First-principles data

Crystal	Symmetry	Case	Functional	Remark	Result	measured
ordered Hf0.75Ti0.25N	Pmmm	W_Hf (site 1 of 2), 1-in-12 replacement	r²SCAN	-	DOS within ~0.4 eV of EF 0.327 states/eV per atom	-
rock-salt germanium monotelluride	Fm-3m	-	LDA	-	average volume per atom 25.0 A^3/atom	volume = 26.81 Å³/atom (diffraction)
TaW2	Fmmm	-	GGA-PBE	doubtful: it includes the strain energy of another functional's geometry	formation energy -0.06 eV atom⁻¹	-
Zr3CN2	P-3m1	-	GGA-PBEsol	-	c33 448.7 GPa; c44 193.6 GPa	-
TiGeSi (001)	C2/c	8.7 Å slab	GGA-PBE	-	surface formation energy 1.67 J/m²	-
Ga2AlP2As	I-4m2	(100) surface, 7.8 Å film	revPBE	-	electron affinity 4.05 eV	-
1T-TiSe2	P-3m1	-	rev-vdW-DF2	-	average volume per atom 21.4 A^3/atom	volume = 21.80 Å³/atom (diffraction)
D023-ZrGa3 (100)	-	6.0 Å slab	GGA-PBE	-	WF 4.20 eV	-